First-principles data

r2SCAN meta-GGA run on Sc3Ag2In (space group P4/mmm) finished: formation energy = -0.38 eV per atom
optB88-vdW run on FeV2S6 (space group C2/m), -1% [010] uniaxial strain finished: density of states within about 0.2 eV of the Fermi level = 0.407 states/eV per atom
r²SCAN+rVV10 run on AlAgMo2O8 (space group P-3m1) finished: electron effective mass = 1.97 electron masses
HSE06 hybrid DFT run on nickel tungstate (space group P2/c), biaxially strained by -2% in the (010) plane finished: largest spin moment on one atom = 1.720 μB, median energy of the optical transitions = 8.120 eV; vs experiment: NiWO4 (P2/c): ordered moment 2.25 μB (for Ni, by neutron diffraction, on a single crystal)
GFN1-xTB (tight binding) run on Ga6PAs5 (space group Cm), -1% biaxial strain in the (010) plane finished: energy relative to the unstrained cell = 1.594 meV/atom, mean in-plane stress, positive in tension = -1.096 GPa
HSE06 hybrid DFT run on La4Zn4Al3In (space group Pm), -1.5% [100] uniaxial strain finished: volume = 23.8 Å³ per atom
PET-OMat-S (machine-learned potential) run on CaYLi2Pb2 (space group P-3m1) finished: shear modulus (Hill average) = 27.63 GPa, Young's modulus (Hill average) = 65.88 GPa, elastic constant C11 = 83.02 GPa, elastic constant C12 = 15.51 GPa, elastic constant C13 = 18.53 GPa, elastic constant C33 = 54.66 GPa
PET-OMAD-S (machine-learned potential) run on Pd3Al (space group I4/mmm) finished: shear modulus (Hill average) = 45.15 GPa, Young's modulus (Hill average) = 124.8 GPa, elastic constant C11 = 199.2 GPa, elastic constant C12 = 159.3 GPa, elastic constant C13 = 165.8 GPa, elastic constant C33 = 214.4 GPa
MACE-MPA-0 (machine-learned potential) run on Re3Pd5 (space group Cmmm) finished: elastic Debye temperature = 358.0 K
DFT (PBEsol) run on InAl3BP5 (space group R3m) finished: volume = 19.6 Å³ per atom
HSE06 hybrid DFT run on Sr4TaSbN2O6 (space group Amm2) finished: onset of strong absorption (10 per μm) = 5.538 eV, reflectance at 589 nm = 11.54 %, refractive index at 589 nm = 2.029, extinction coefficient at 589 nm = 0.000, refractive index at 193 nm = 2.542, extinction coefficient at 193 nm = 0.727
PET-OMAD-S (machine-learned potential) run on Sr2Cu2CdGe3 (space group Amm2) finished: formation energy = -0.37 eV per atom
rVV10 run on C4H4I2ZnN2 (space group Imma), at 1.5 GPa finished: longest distance from C to its first shell of neighbours = 1.087 Å, change in volume = -6.374 %
vdW-DF-C09 run on SbPSe4 (space group P-1) finished: electron effective mass = 0.47 electron masses
r²SCAN+rVV10 run on tungsten oxytetrabromide (space group I4), biaxially strained by -0.75% in the (001) plane (remark: doubtful) finished: hole mass (harmonic mean over directions) = 0.794 m_e
DFT (PBEsol) run on hexagonal perovskite barium nickelate, biaxially strained by +2% in the (0001) plane (remark: doubtful: two programs disagree under PBEsol) finished: energy relative to the unstrained cell = 6.204 meV/atom
DFT (PBEsol) run on Ru2NiGeSi2 (space group P4/mmm) (remark: without LO-TO splitting) finished: highest zone-center phonon = 413 cm⁻¹
DFT-LDA run on Zr8C4O (space group P-4m2), biaxially strained by +1% in the (001) plane finished: density of states within about 0.4 eV of the Fermi level = 0.569 states/eV per atom
DFT (PBEsol) run on Zn2SbV3O8 (space group R-3m) (remark: not the ground state) finished: lowest optical phonon at the zone centre (negative if imaginary) = 92.40 cm⁻¹
DFT (PBEsol) run on La2ScAlO6 (space group P-6m2) finished: formation energy = -3.01 eV per atom
r2SCAN meta-GGA run on Cd2Ge2PBi2As (space group P1), P1 chemical order, 67% hetero-pairs finished: energy relative to the C2 order = -30.29 meV/atom
r2SCAN meta-GGA run on Ta5Mn4Ni (space group P4/mmm), at 12 gigapascals finished: volume = 13.6 Å³ per atom
r2SCAN meta-GGA run on Ba6Bi3S2 (space group I4/mmm) finished: formation energy = -1.48 eV per atom
DFT (PBEsol) run on MnPt5Sb (space group P4/mmm), at the lattice parameters of MnCu5Sb finished: mean distance to the nearest neighbour = 2.531 Å, mean distance from the Pt site to its first shell of neighbours = 2.608 Å
r²SCAN+SOC run on CeBiTe (space group P4/nmm), -4.5% biaxial strain in the (100) plane (remark: doubtful: the cells may be in different spin or electronic states, so their differences needn't come from the stated change) finished: magnetic moment = 0.26 μB per atom
DFT-LDA run on BaLaMn2S5 (space group P4/mmm), biaxially strained by +1.5% in the (001) plane finished: volume = 20.3 Å³ per atom
r²SCAN+D3(BJ) run on C7H11NO4 (space group P21), at 2 gigapascals (remark: without LO-TO splitting) finished: highest zone-center phonon = 3620 cm⁻¹
r²SCAN+D3(BJ) run on C7H6N4S (space group P-1), at 1.5 GPa (remark: without LO-TO splitting) finished: highest zone-center phonon = 3156 cm⁻¹
DFT (PBEsol) run on Co3Ni (space group P63/mmc), -0.8% [1-100] uniaxial strain finished: volume = 10.3 Å³ per atom
r2SCAN meta-GGA run on ZrHf2N (space group P4/nmm) finished: volume = 17.4 Å³ per atom
r2SCAN meta-GGA run on In3Ga4P4As3 (space group R3m) finished: volume = 23.7 Å³ per atom
BEEF-vdW run on W4Ni3 (space group P6/mmm) finished: calculated band gap = 0.00 eV